When monoclinic GaFe6 (#12) is calculated with r²SCAN, the net spin moment is 2.19 μ_B/atom.

When cubic Pt7Mn (#225) is calculated with r2SCAN+rVV10, the net spin moment is 0.00 μ_B/atom.

When triclinic Pd13Si2 (#2) is calculated with r²SCAN, the net spin moment is 0.00 μ_B/atom.

When monoclinic ordered Zr0.5Ti0.5Mn2 (#12) is calculated with r²SCAN, the net spin moment is 0.00 μ_B/atom.

When SrZnZr7O16 (P1) is calculated with r2SCAN0, the net spin moment is 0.00 μ_B/atom.

When Ca24ZrTi3O32 (Pm-3m) is calculated with r2SCANh, the net spin moment is 0.00 μ_B/atom.

We ran r2SCAN+rVV10 on Ag3AuTe2 (I4132) and found that its net spin moment is 0.00 μ_B/atom.

When orthorhombic ordered Cd0.2Zn0.8Se0.8S0.2 (#44) is calculated with r2SCAN+rVV10, the net spin moment is 0.00 μ_B/atom.

When Cs3Pd2Hg7 (I4/mmm) is calculated with r²SCAN, the net spin moment is 0.00 μ_B/atom.

We ran r²SCAN on orthorhombic Ti2ErNaO6 (#26) (remark: 4f moments left out) and found that its net spin moment is 0.00 μ_B/atom.

When rhombohedral BeCa17Sr9O27 (#160) is calculated with r²SCAN, the net spin moment is 0.00 μ_B/atom.

When Mn3TeO8 (P1) is calculated with r2SCAN+U (remark: the magnetic order is undecided), the net spin moment is 0.00 μ_B/atom.

When triclinic ZrHf14MnO32 (#1) is calculated with r²SCAN (remark: the magnetic order is undecided), the net spin moment is 0.06 μ_B/atom.

When monoclinic InB15As8P8 (#5) is calculated with r2SCANh, the net spin moment is 0.00 μ_B/atom.

When orthorhombic In8Ag3Ca3 (#71) is calculated with r²SCAN, the net spin moment is 0.00 μ_B/atom.

We ran r2SCANh on tetragonal InZn16Ag7B8O32 (#121) and found that its net spin moment is 0.00 μ_B/atom.

We ran SCAN on rhombohedral Sc2O3 (#167) and found that its net spin moment is 0.00 μ_B/atom.

We ran r²SCAN on orthorhombic CuCaGe3 (#65) and found that its net spin moment is 0.00 μ_B/atom.

When cubic Ga2Ni21B6 (#225) is calculated with r²SCAN (remark: the magnetic order is undecided), the net spin moment is 0.07 μ_B/atom.

We ran HSEsol on orthorhombic Cd24Mg7BaTe32 (#42) and found that its net spin moment is 0.00 μ_B/atom.

We ran r2SCAN+rVV10 on KSr2TaO5 (Immm) and found that its net spin moment is 0.00 μ_B/atom.

We ran r²SCAN on tetragonal Ti3O4 (#139) and found that its net spin moment is 0.00 μ_B/atom.

When tetragonal GaZnAgTe3 (#81) is calculated with r2SCAN+rVV10, the net spin moment is 0.00 μ_B/atom.

We ran r2SCAN+rVV10 on hexagonal Ga2Y (#191) and found that its net spin moment is 0.00 μ_B/atom.

We ran r2SCAN+rVV10 on rhombohedral ordered In0.5Al0.5O (#166) and found that its net spin moment is 0.00 μ_B/atom.

When trigonal ordered ZnSn0.125Ge0.875TeO6 (#149) is calculated with r2SCANh, the net spin moment is 0.00 μ_B/atom.

We ran r2SCAN+U on cubic Ga4Mn3LaO12 (#204) and found that its net spin moment is 0.00 μ_B/atom.

We ran r2SCAN+rVV10 on GaAlSb2 (I-42d) and found that its net spin moment is 0.00 μ_B/atom.

We ran HSE on chalcopyrite BeGeP2 and found that its net spin moment is 0.00 μ_B/atom.

When tetragonal PbY2O (#122) is calculated with r²SCAN, the net spin moment is 0.00 μ_B/atom.

When tetragonal BiNdO2Cl2 (#129) is calculated with r2SCAN+rVV10 (remark: 4f moments left out), the net spin moment is 0.00 μ_B/atom.

When Ba3CoNb2O9 (P-3m1) is calculated with r²SCAN, the net spin moment is 0.00 μ_B/atom. Measurements on it find a saturation moment per atom of 0.14 μB (powder, in a saturating field, 0.64 K, high-field VSM).